DD-PBE0 gives SrBeSbH in No. 156 (ε = +3% along [0001], all other strain components zero) a computed band gap of 1.9 eV.

PET-OMat-S (machine-learned potential) gives V4Mo2N3 in C2 (remark: without LO-TO splitting) a top optical phonon of 642 cm-1.

r2SCAN predicts that cubic Laves phase NbCr$_2$ (biaxially strained by +0.5% in the (001) plane) has a volume of 14 Å³/atom. Experimentally, unstrained NbCr2 (Fd-3m) has a volume of 14.13 Å³/atom (diffraction).

mBEEF predicts that Rb$_2$ZnCdOSe$_2$ in No. 8 has a volume of 27 Å³/atom.

rev-vdW-DF2 gives CaAu$_2$P in No. 8 a density of states within about 0.2 eV of the Fermi level of 0.428 states/eV per atom and a mean Fermi velocity of 4.357 10⁵ m/s.

PBEsol gives monoclinic Cu$_2$GeS$_3$ (biaxially strained by +0.5% in the (010) plane) (remark: without LO-TO splitting) a top optical phonon of 385 cm-1.

SevenNet-l3i5 (machine-learned potential) predicts that LiRuAs2O6 in R3 (remark: not the ground state; doubtful) has an energy of formation of -1.1 eV/atom.

BEEF-vdW gives A15 V$_3$Ir in No. 223 (ε = +3% along [001], all other strain components zero) a density of states within about 0.2 eV of the Fermi level of 0.707 states/eV per atom, an energy relative to the unstrained cell of 15.66 meV/atom and a uniaxial stress, positive in tension of 12.12 GPa.

optB88-vdW gives ordered AgIn$_{0.5}$Ga$_{0.5}$S$_2$ in No. 82 a volume of 24 Å³/atom.

r2SCAN gives LaTaAs$_2$ in No. 166 (same cell size and shape as LaHfAs$_2$) a resistivity times mean free path, ρλ (in the basal plane) of 22.21 10⁻¹⁶ Ω m² and a resistivity times mean free path, ρλ (along c) of 33.94 10⁻¹⁶ Ω m².

HSE06 predicts that cubic ZnSe (+1.5% strain applied along the [111] axis) has a computed band gap of 2.4 eV. Experiment gives unstrained ZnSe (sphalerite, F-43m) a band gap of 2.58 eV (at Γ).

HSE06 gives MgCN$_2$ in No. 166 a computed band gap of 5.1 eV.

r2SCAN predicts that Ba$_2$P in No. 225 has a density of states within about 0.2 eV of the Fermi level of 0.611 states/eV per atom, a mean Fermi velocity of 3.981 10⁵ m/s, a shear modulus (Hill average) of 13.19 GPa, a Young's modulus (Hill average) of 34.79 GPa, an elastic constant C11 of 65.54 GPa and an elastic constant C12 of 15.28 GPa.

r²SCAN+D4 predicts that RbMgTlF4 in I4mm (-2.4% biaxial strain in the (001) plane) has a volume of 16 Å³/atom.

MACE-MPA-0 (machine-learned potential) predicts that Ca2HgZn3O6 in P3m1 has an elastic constant C44 of 10.88 GPa, a Poisson's ratio (Hill average) of 0.398, a longitudinal speed of sound in a polycrystal of 4.723 km/s, a transverse speed of sound in a polycrystal of 1.946 km/s and an elastic Debye temperature of 264.4 K.

PET-OMAD-S (machine-learned potential) gives Sn2Si3 in Imm2 (at 3 GPa) a volume of 24 Å³/atom.

HSE06 predicts that CaV$_2$O$_5$ in No. 59 has a net moment of 0.0 μB/atom.

LC-ωPBE gives Ag$_2$Pb$_2$S$_3$ in No. 12 (remark: without LO-TO splitting) a top optical phonon of 290 cm-1.

SCAN predicts that Ga$_3$P$_2$As in No. 119 (biaxially strained by -3% in the (001) plane) has a volume of 20 Å³/atom.

HSE06 gives SrAg$_2$Te$_2$ in No. 164 an energy of formation of -0.9 eV/atom.

r2SCAN gives CuGaSeTe in No. 24 a lowest optical phonon at the zone centre (negative if imaginary) of 59.79 cm⁻¹.

r2SCAN predicts that K$_2$YBiTe$_4$ in No. 10 has a static permittivity of 20.

BEEF-vdW predicts that CaFe$_2$Si$_2$ in No. 69 has a density of states within about 0.4 eV of the Fermi level of 0.850 states/eV per atom, a spin polarisation near the Fermi level of -45.04 % and a largest spin moment on one atom of 0.961 μB.

PBEsol gives ordered Ta$_{0.5}$Nb$_{0.5}$GeSi in No. 38 a volume of 15 Å³/atom.